First-principles data

Ta₃Ni₄C₂ in I4/mmm | the learned potential PET-OMATPES, at its own relaxed structure and not DFT's | V0 (MLIP-relaxed structure): 11.78 A^3/atom | E_f (MLIP energies, MLIP-relaxed geometries): -0.363 eV per atom | formation energy with respect to competing phases, with relaxations and energies from the same ML interatomic potential: 91 meV atom⁻¹
PNH3Cl3 in P-1 | r2SCAN+D4 | magnetic moment: 0.00 μB/atom
Sr₆Ni₃N in P-3m1 | DFT (r2SCAN) | magnetic moment: 0.00 μB/atom
Sr₃CrO₅ in P6₃mc | r2SCAN+U (remark: the magnetic order is undecided) | maximum on-site magnetic moment: 1.53 μB | magnetization: 0.16 T | energy change from FM to the most stable non-FM ordering: 0.0 meV per magnetic atom
TlCo₃TeO₈ in R-3m, temperature: 300 | Boltzmann equation in PET-MAD, on a structure that the potential relaxed and DFT didn't | average phonon thermal conductivity at 300 K from Boltzmann transport with an ML potential: 16.68 W/(m K) | MLIP-BTE lattice thermal conductivity κL in the best-conducting direction at 300 K: 24.64 W/(m K) | Boltzmann-transport lattice thermal conductivity κl along the poorest-conducting direction at 300 K from a machine-learned force field: 0.77 W/(m K) | ratio of largest to smallest principal lattice thermal conductivity at 300 K from the phonon Boltzmann equation with a machine-learnt potential: 32.13 | average lattice thermal conductivity without isotope scattering at 300 K from the Boltzmann transport equation with a machine-learned interatomic potential: 17.84 W/(m K) | mean frequency-normalised phonon linewidth at 300 K from MLIP-based Boltzmann transport: 1.1 %
KCuSe in P6₃/mmc | DFT (PBE) | volume per atom: 25.1 A^3/atom [measured: volume 24.06 Å³/atom (diffraction)]
Y₉Zr₄Rh₄Sb₁₃ in Imm2 | DFT (PBEsol) | calculated energy gap: 0.00 eV
tetragonal BaO₂ in I4/mmm | DFT (r2SCAN) | shear modulus G: 39.9 GPa | E: 102 GPa
MnRh₂Be in P4/mmm | DFT (PBE) | maximum on-site magnetic moment: 3.10 μB | magnetization: 0.00 T | magnitude of the spin polarization at the Fermi level: 0.0 % | energy change from FM to the most stable non-FM ordering: -213 meV per magnetic atom
SrGeOTeSe in P2₁2₁2₁ | HSE06+D3 | calculated energy gap: 2.77 eV
Fe₄O₅ in Cmcm | PBE+U | maximum on-site magnetic moment: 3.82 μB | magnetization: 0.25 T | energy change from FM to the most stable non-FM ordering: -115 meV per magnetic atom
CaRhBe in Pnma | DFT (PBE) | volume per atom: 17.4 A^3/atom
KCaBi in Pnma | r2SCAN+rVV10 | volume per atom: 37.2 A^3/atom
TaBr₂F₂ in Cmce | r2SCAN+rVV10 | E_f: -2.04 eV per atom
RbAsF₆ in R-3 | DFT (PBE) | magnetic moment: 0.00 μB/atom
NaInF₄ in I4₁/amd, compare: structure | PBEsol against the same structure | E − E_ref (PBEsol, ref: lower-energy structure in the trial report): 11 meV atom⁻¹